Computed values

GeHf2N4 in P21/m; HSE06@PBE; calculated band gap: 2.59 eV
tetragonal Ga4PAsSb2 in I-4; DFT (r2SCAN); calculated band gap: 0.90 eV
monoclinic ordered Sn0.5Si0.5O2 in P2, uniaxially strained by -1.5% along [010]; LAK; calculated band gap: 2.94 eV
4H-SiC in P63mc, -4.5% biaxial strain in the (0001) plane, other dimensions held; DFT (r2SCAN); calculated band gap: 2.23 eV [experiment: unstrained SiC (4H, P63mc): band gap 3.26 eV (below 5 K)]
rutile-type ZrO2, in the SnO2 lattice; SCAN; calculated band gap: 4.14 eV [experiment: unstrained ZrO2 (P21/c): band gap 5.5 eV]
InAlO3 in C2/m; DFT (LDA); calculated band gap: 2.13 eV
tetragonal LaYAl2O6 in P4/mmm, +1.6% axial strain along [001] at fixed cross-section; PBE0@PBE; calculated band gap: 5.43 eV
tetragonal Na2TaNbO6 in P4/mmm; HSE06@PBE; calculated band gap: 3.59 eV
cubic GeTe in Fm-3m; GW (G0W0@PBEsol); calculated band gap: 0.15 eV [experiment: GeTe (amorphous): optical gap 0.5 eV (300 K, photon energy where absorption coefficient is 100 cm-1, optical absorption)]
monoclinic Ag6GeCrS8 in Pm; hybrid DFT (HSE06); calculated band gap: 0.73 eV
trigonal InGa2P2Sb in P3m1; DFT (r2SCAN); calculated band gap: 0.00 eV
monoclinic MoNbAl4 in P2; DFT-PBEsol; calculated band gap: 0.00 eV